PET-MAD-S 1.6 (machine-learned potential) run on silver aluminum fluoride (Ag₂AlF₅) in Immm (remark: without LO-TO splitting) finished: highest zone-center phonon frequency = 603 cm-1
DFT (PBEsol) run on hafnium niobium carbide (HfNb₅C₄) in C2/m (remark: without LO-TO splitting) finished: highest zone-center phonon frequency = 700 cm-1
PET-OMAD-S (machine-learned potential) run on BaSrSeTe in R3m (remark: without LO-TO splitting) finished: highest zone-center phonon frequency = 141 cm-1
DFT (PBEsol) run on Fe₃Ni₂ intermetallic in Pmna (remark: without LO-TO splitting) finished: highest zone-center phonon frequency = 331 cm-1
SevenNet-0+D3(BJ) (machine-learned potential) run on SnGeS₂Se₂ in Cm (remark: without LO-TO splitting) finished: highest zone-center phonon frequency = 291 cm-1
PET-OMAD-S (machine-learned potential) run on BaMgAuGa₂ intermetallic in Imm2 (remark: without LO-TO splitting) finished: highest zone-center phonon frequency = 228 cm-1
SevenNet-l3i5 (machine-learned potential) run on hafnium titanium sulfide (HfTiS₄) in P2₁ (remark: without LO-TO splitting) finished: highest zone-center phonon frequency = 366 cm-1
PET-MAD-S 1.6 (machine-learned potential) run on Ti₄AgAl₅ intermetallic in P4/mmm (remark: without LO-TO splitting) finished: highest zone-center phonon frequency = 328 cm-1
MACE-MPA-0 (machine-learned potential) run on CaAgAsO₄ in I4̄ (remark: without LO-TO splitting) finished: highest zone-center phonon frequency = 773 cm-1
MACE-MPA-0 (machine-learned potential) run on NiZn2Al6 in P-62m (remark: without LO-TO splitting) finished: highest zone-center phonon frequency = 291 cm-1
PET-OMAD-S (machine-learned potential) run on AuSbTe in C2/c (remark: doubtful: it relaxed to a cell whose proportions differ from the given one's by over 8%; without LO-TO splitting) finished: highest zone-center phonon frequency = 159 cm-1; vs experiment: highest zone-centre phonon 159 cm⁻¹ (micro-Raman)
SevenNet-l3i5 (machine-learned potential) run on barium silver arsenide (Ba₂Ag₆As₅) in I4/mmm (remark: without LO-TO splitting) finished: highest zone-center phonon frequency = 173 cm-1
PET-OMAD-S (machine-learned potential) run on indium gallium arsenide (In₄GaAs₅) in R3m (remark: without LO-TO splitting) finished: highest zone-center phonon frequency = 244 cm-1; vs experiment: In0.8Ga0.2As (alloy, F-43m): highest zone-centre phonon 250 cm⁻¹ (far-infrared reflectivity)
SevenNet-l3i5 (machine-learned potential) run on MgMo₄Ir₅ intermetallic in P4/mmm (remark: without LO-TO splitting) finished: highest zone-center phonon frequency = 268 cm-1
DFT (PBEsol) run on Cd2Zn3S3Se2 in Imm2 (remark: without LO-TO splitting) finished: highest zone-center phonon frequency = 305 cm-1
DFT (PBEsol) run on W3Mo2Ge2Si8 in C2/m (remark: without LO-TO splitting) finished: highest zone-center phonon frequency = 424 cm-1
SevenNet-l3i5 (machine-learned potential) run on PdNiAu₆ intermetallic in I4/mmm (remark: without LO-TO splitting) finished: highest zone-center phonon frequency = 170 cm-1
DFT (PBEsol) run on calcium zinc oxide (Ca₄ZnO₅) in I4 (remark: without LO-TO splitting) finished: highest zone-center phonon frequency = 440 cm-1
SG4 run on V₂WFe intermetallic in Fm3̄m (remark: without LO-TO splitting) finished: highest zone-center phonon frequency = 277 cm-1
PET-OMat-S (machine-learned potential) run on YSc₃Ni₄ intermetallic in R3̄m (remark: without LO-TO splitting) finished: highest zone-center phonon frequency = 256 cm-1
DFT (r2SCAN) run on Mn₆Rh₅Pd intermetallic in Cmmm (remark: without LO-TO splitting) finished: highest zone-center phonon frequency = 269 cm-1
PET-MAD-S 1.6+D3(BJ) (machine-learned potential) run on Cu₂TeBr₆ in R3̄ (remark: without LO-TO splitting) finished: highest zone-center phonon frequency = 207 cm-1
DFT (PBEsol) run on tantalum iron germanide (TaFeGe) in P6₃mc (remark: without LO-TO splitting) finished: highest zone-center phonon frequency = 291 cm-1
MACE-MPA-0 (machine-learned potential) run on FeIr₂ intermetallic in P3̄m1 (remark: without LO-TO splitting) finished: highest zone-center phonon frequency = 258 cm-1
DFT (PBEsol) run on Ti₂ZnAl₃ intermetallic in Cmmm (remark: without LO-TO splitting) finished: highest zone-center phonon frequency = 341 cm-1
DFT (PBEsol) run on TaMn₅Al₄ intermetallic in P4/mmm (remark: without LO-TO splitting) finished: highest zone-center phonon frequency = 338 cm-1
DFT (PBEsol) run on V₉Cu intermetallic in Cmmm (remark: without LO-TO splitting) finished: highest zone-center phonon frequency = 268 cm-1
DFT (PBEsol) run on Nb₅Ru₃ intermetallic in P4/mmm (remark: without LO-TO splitting) finished: highest zone-center phonon frequency = 234 cm-1
PET-MAD-S 1.6 (machine-learned potential) run on Ta₈Pt intermetallic in Fmmm (remark: without LO-TO splitting) finished: highest zone-center phonon frequency = 169 cm-1
PET-OMat-S (machine-learned potential) run on V3Mn2Fe in P4/mmm (remark: without LO-TO splitting) finished: highest zone-center phonon frequency = 339 cm-1
DFT (PBEsol) run on Ti5C4O in Immm (remark: without LO-TO splitting) finished: highest zone-center phonon frequency = 677 cm-1
Stillinger-Weber (force field) run on mercury zinc telluride (Hg₂ZnTe₃) in Cc (remark: without LO-TO splitting) finished: highest zone-center phonon frequency = 260 cm-1